1. vacancy-ordered double perovskite WCs2Cl6: MACE-MPA-0 (machine-learned potential) volume 33.8 Å³ per atom [observed: volume = 29.87 Å³/atom (293 K, diffraction)]
2. RbLaIrO4 (rubidium lanthanum iridium oxide) in I4mm, (100) in-plane biaxial strain of +2%: LDA density of states within about 0.2 eV of the Fermi level 0.383 states/eV per atom
3. 4H-Ge, (0001) in-plane biaxial strain of +2.4%: Tersoff (force field) energy relative to the unstrained cell 14.26 meV/atom, mean in-plane stress, positive in tension 4.033 GPa
4. antiperovskite GaFe3C: PBE volume 10.8 Å³ per atom
5. Tl2V3BiO8 (thallium vanadium bismuth oxide) in C2/m: PBE+U net moment 0.00 μB per atom
6. GeTiO4 in Cmmm, lattice parameters set to GeSiO4 values: GW (G0W0 from PBEsol) calculated band gap 3.35 eV
7. ordered Hf0.25Zr0.75O2 in R-3m: PBEsol mean electron mass 0.81 electron masses
8. intermetallic HfVRe in Imma: PBE (remark: doubtful: it includes the strain energy of another functional's geometry) energy of formation -0.39 eV per atom
9. ordered Sc0.5Al0.5N in R-3m, (11-20) in-plane biaxial strain of +2%: PET-OMat-S (machine-learned potential) (remark: without LO-TO splitting) top optical phonon 645 cm⁻¹
10. VFeB (vanadium iron boride) in Pmma: PBE volume 9.5 Å³ per atom
11. vacancy-ordered double perovskite Cs2TeCl6 in Fm-3m, uniaxially strained by -1.5% along [110], zero transverse strain: GLLB-SC (remark: doubtful) hole mass (harmonic mean over directions) 2.237 m_e
12. α-quartz SiO2, (0001) in-plane biaxial strain of -1.5%: PBE static permittivity 4.6 [observed: unstrained SiO2 (α-quartz, P3121): static permittivity = 4.6 (single crystal)]
13. ScGaO3 (scandium gallium oxide) in Pnma: r2SCAN energy of formation -2.95 eV per atom
14. Pb3TiZr2O9 in Cmmm, at 12 GPa: PBEsol volume 12.7 Å³ per atom
15. fcc Ni: RPBE net moment 0.66 μB per atom [observed: saturation moment per atom = 0.6 μB (bulk value)]
16. ordered Mg0.5Zn0.5Se in R-3m: PET-OMat-S+D3(BJ) (machine-learned potential) energy relative to the R3m structure 89.10 meV/atom
17. CoNiSi4 (cobalt nickel silicide) in R-3m, +1.5% [11-20] uniaxial strain: MACE-MPA-0 (machine-learned potential) volume 13.2 Å³ per atom
18. SiZrO4 in I-4m2, (001) in-plane biaxial strain of -2.4%: GLLB-SC calculated band gap 6.05 eV [observed: unstrained SiZrO4 (phase not stated): band gap = 6.5 eV]
19. Pt3NiSi4 (platinum nickel silicide) in Pm, (001) in-plane biaxial strain of +2%: PBE volume 14.9 Å³ per atom
20. ordered Hg0.5Zn0.5S in P3m1: PBEsol (remark: doubtful: the gap is so narrow that the bands may be inverted) mean electron mass 0.05 electron masses
21. HfZr2TiO8 (hafnium zirconium titanium oxide) in Pm, (001) in-plane biaxial strain of -2.4%: PBEsol lattice constant a 5.206 Å, lattice constant b 3.326 Å, lattice constant c 7.712 Å, density 6.866 g/cm³, mean distance to the nearest neighbour 2.022 Å, shortest distance from Zr to its first shell of neighbours 2.038 Å
22. Tl2Te5 (thallium telluride) in I4/m: PBEsol bulk modulus 19 GPa
23. intermetallic Fe6PtNi in P4/mmm: PBE+rVV10L net moment 2.17 μB per atom
24. CsCl-type IrLu: LDA calculated band gap 0.00 eV